Calculated properties

Ga2AlP3 (Cmc21), +1.6% biaxial strain in the (100) plane | PET-OMat-S (machine-learned potential) | volume 21.4 Å3/atom
ZnO (F-43m) | PBE+D3(BJ) | volume 12.0 Å3/atom; vs experiment: ZnO (P63mc): volume 11.90 Å³/atom (293 K, diffraction)
cubic Nb$_3$Au (Pm-3n, #223) | GGA-PBE | volume 17.9 Å3/atom; vs experiment: volume 17.66 Å³/atom (diffraction)
trigonal HfZrS$_4$ (P-3m1, #164), +0.8% biaxial strain in the (0001) plane | DFT-LDA | volume 21.2 Å3/atom
trigonal MgZnO$_2$ (P3m1, #156), P3m1 order with 33% unlike pairs | MACE-MPA-0 (machine-learned potential) | volume 12.3 Å3/atom
LaMnNi4Sn (P63/mmc) | GGA-PBE | volume 15.5 Å3/atom
monoclinic MoCrSi$_2$ (P2$_1$, #4) | vdW-DF | volume 13.9 Å3/atom
cubic Ba$_3$CdF$_8$ (Pm-3m, #221) | PBE+D3 | volume 18.3 Å3/atom
tetragonal Li$_2$PbNb$_2$O$_7$ (I4/mmm, #139) | GGA-PBE | volume 12.2 Å3/atom
wurtzite GaAs (P6$_3$mc, #186), -1.5% biaxial strain in the (0001) plane | MACE-MPA-0 (machine-learned potential) | volume 23.2 Å3/atom; vs experiment: unstrained GaAs (F-43m): volume 22.59 Å³/atom (diffraction)
cubic LaTiO3 (Pm-3m), at 4 GPa | SevenNet-l3i5 (machine-learned potential) | volume 12.1 Å3/atom; vs experiment: LaTiO3 (Pm-3m) at ambient pressure: volume 12.05 Å³/atom (diffraction)
orthorhombic PtPdSi$_2$ (Pmn2$_1$, #31), -1% uniaxial strain along [010] | GGA-PBE | volume 15.2 Å3/atom